Ru3NiSi4 (space group Pm, #6), biaxial ε∥ = -3.6%, (100) plane
functional: PET-OMat-S (machine-learned potential)
mean atomic volume: 12.8 Å3/atom

V4Ru11Ge5 (space group R-3m)
functional: PBE
mean atomic volume: 13.8 Å3/atom

W2MoSi6 (space group C222, #21), biaxial ε∥ = -1.6%, (100) plane
functional: PBEsol
mean atomic volume: 13.0 Å3/atom

Sr2MgWO6 (space group Fm-3m)
functional: r2SCAN
mean atomic volume: 12.4 Å3/atom

Nb4BPTe2 (space group P-3m1, #164)
functional: PBE
mean atomic volume: 18.2 Å3/atom

K2Na6Ni5O10 (space group Cm, #8)
functional: PBE+U
mean atomic volume: 14.3 Å3/atom

NbOCl3 (space group P42/mnm), at 1.5 GPa
functional: LDA
mean atomic volume: 19.7 Å3/atom
measured: NbOCl3 (P42/mnm) at ambient pressure: volume 23.40 Å³/atom (diffraction)

cubic perovskite caesium tin bromide, under an applied pressure of 0.5 GPa
functional: PBE+D3
mean atomic volume: 39.3 Å3/atom

MoNbCN (space group Pm, #6)
functional: r2SCAN
mean atomic volume: 10.7 Å3/atom

Mg6S3SeTe2 (space group P3m1, #156)
functional: PBE
mean atomic volume: 27.2 Å3/atom

MnP-type vanadium monoarsenide
functional: PBEsol
mean atomic volume: 14.7 Å3/atom

In3AlP4 (space group P-43m)
functional: SevenNet-0 (machine-learned potential)
mean atomic volume: 24.9 Å3/atom